DFT results

Crystal, Space group, Case, Method, Remark, Result, expt.
Sc2BC2, No. 139, -, r²SCAN+rVV10, -, calculated density 3.52 g cm⁻³; decomposition energy (negative if stable) -23 meV/atom; E_coh per atom 6.75 eV atom⁻¹; N(E_F) 0.34 per eV per atom, -
LaRhIn, P-62m, -, DFT (r2SCAN), -, "ω_log (r2SCAN) 8.5 meV; intrinsic London penetration depth calculated with r²SCAN 81 nm; ξ_0 (clean limit, r2SCAN) 76 nm; spread of SC gap Δ(k) over the FS, r2SCAN 25 %; λ_ep⟨(ħω)²⟩ with the r²SCAN functional 80 meV²", -
SbTeI (antimony telluroiodide), No. 62, -, hybrid DFT (HSE06), -, calculated smallest direct gap 1.62 eV, -
TaLuC2, No. 166, -, r²SCAN+rVV10, -, formation energy -0.8 eV atom⁻¹, -
Re3Hf2N2, No. 139, -, DFT (r2SCAN), -, magnetic moment per atom 0.0 Bohr magnetons per atom, -
Al2NaGe, No. 63, -, DFT (r2SCAN), -, atomic volume 20 A^3/atom, -
CuRbSe, No. 194, -, r²SCAN+rVV10 with independent particles and HSE06's gap, -, ion-clamped dielectric constant within the independent-particle approximation (IPA) 5.76; polarization anisotropy of the absorption onset 2.37 eV; theoretical maximum solar cell efficiency for a film 500 nm thick 33.0 %; absorption coefficient at 589 nm 6.27 per μm, -
Cu2SrSi2, No. 139, -, "phonons alone in r²SCAN, at 300 K", -, mean free path of conduction electrons at 300 K with the r2SCAN meta-GGA 12.7 nm, -
LuPd3, Pm-3m, -, DFT (r2SCAN), -, ρ(300 K) 9 μΩ·cm, -
AlYC, No. 63, -, DFT (r2SCAN), -, "plasma energy ħω_p (r2SCAN) 2.77 eV; ρ(300 K) for 8 nm × 8 nm wire from r2SCAN 40.3 μΩ·cm; phonon contribution to the resistivity at 77 K (Ziman formula, r2SCAN meta-GGA) 1.91 μΩ·cm; temperature coefficient of the phonon-limited resistivity at 300 K in r2SCAN 0.46 % per K; τ_Drude (300 K, r2SCAN) 28.2 fs; resistivity ratio of the least conductive to the most conductive direction at the r2SCAN level 2.31", -
Bi2Sb2Br3Cl, No. 6, -, r²SCAN+D4, -, calculated density 5.73 g cm⁻³; decomposition energy (negative if stable) 33 meV/atom, -
InPt5Ge, No. 123, -, "phonons alone in r²SCAN, at 300 K", -, mean free path of conduction electrons at 300 K with the r2SCAN meta-GGA 11.2 nm, -
ordered Ge0.25Si0.75, No. 122, temperature: 300, Boltzmann equation in PET-OMAD (on a structure that the potential relaxed and DFT didn't), -, "mean free path above which phonons carry half of the heat at 300 K (Boltzmann transport, machine-learned potential) 903.4 nm", -
BiYO2Br2, No. 51, -, hybrid DFT (HSE06), -, calculated smallest direct gap 4.83 eV, -
PbHg2F6, Immm, -, hybrid DFT (HSE06), -, calculated smallest direct gap 4.04 eV, -
SnAgCa, No. 186, -, DFT (r2SCAN), -, formation energy -0.5 eV atom⁻¹, -
PbRaBr4, No. 123, -, DFT (r2SCAN), -, optical permittivity ε_opt 3.96, -
NbScB4, No. 47, -, DFT (r2SCAN), -, magnetic moment per atom 0.0 Bohr magnetons per atom, -
Nb2AgLiO6, No. 9, -, hybrid DFT (HSE06), -, calculated smallest direct gap 3.28 eV, -
TaCeLaO6, No. 150, -, DFT (r2SCAN), -, magnetic moment per atom 0.0 Bohr magnetons per atom, -
NbIn3S2, No. 187, -, "r²SCAN+rVV10, for the best-conducting or the mean polarisation", above a zero of ε1 at 4.50 eV that is too damped to count, first plasmon energy E_p (best-conducting or mean polarisation) 9.58 eV, -
defect chalcopyrite HgGa2S4, I-4, -, hybrid DFT (HSE06), -, atomic volume 23 A^3/atom, volume = 22.21 Å³/atom (diffraction)
PtCa4N3, No. 38, -, r²SCAN+rVV10, -, magnetic moment per atom 0.0 Bohr magnetons per atom, -
Ti2LuNaO6, No. 146, -, hybrid DFT (HSE06), -, atomic volume 12 A^3/atom, -
ZnTc2Si2, No. 139, -, DFT (r2SCAN), -, atomic volume 13 A^3/atom, -
Bi2RbF7, No. 35, -, PBE0, -, calculated VBM–CBM gap 6.2 eV, -
GaNb6Te, No. 200, -, DFT (r2SCAN), -, formation energy -0.3 eV atom⁻¹, -
GaZnCu2, No. 164, -, DFT (r2SCAN), -, atomic volume 14 A^3/atom, -
NaAu4Al4, I422, temperature: 300, "PET-OMAD, anharmonic (SCPH), on a structure that the potential relaxed and DFT didn't", -, "lowest static phonon frequency in the supercell at 300 K (SCPH, machine-learned potential) 22 1/cm; static ω of the softest cell-doubling phonon (T = 300 K, SCPH, ML potential) 22 1/cm; SCPH anharmonicity parameter σ at T = 300 K with quantum nuclear motion, using a machine-learning interatomic potential 0.25; MLIP-based SCPH lattice vibrational free energy at 300 K -33.7 meV/atom; temperature above which the structure is dynamically stable by SCPH with a machine-learning interatomic potential 0.0 K; σ^A (300 K, SCPH, MLIP, no zero-point motion) 0.25", -
InHfS4Cl, Pmmn, -, r²SCAN+rVV10, -, calculated density 4.73 g cm⁻³; decomposition energy (negative if stable) 23 meV/atom; E_coh per atom 4.52 eV atom⁻¹, -
NbCO4, Cmmm, -, r²SCAN+D4, -, calculated VBM–CBM gap 2.5 eV, -
InCd2Ca, No. 123, -, DFT-PBEsol, -, magnetic moment per atom 0.0 Bohr magnetons per atom, -